How well do first-principles methods describe C12H2AgBr2N4 (P-1)?

Volume. Calculations give 13.27 Å³/atom with r2SCAN+rVV10. Measurements give 13.69 Å³/atom (110 K, diffraction).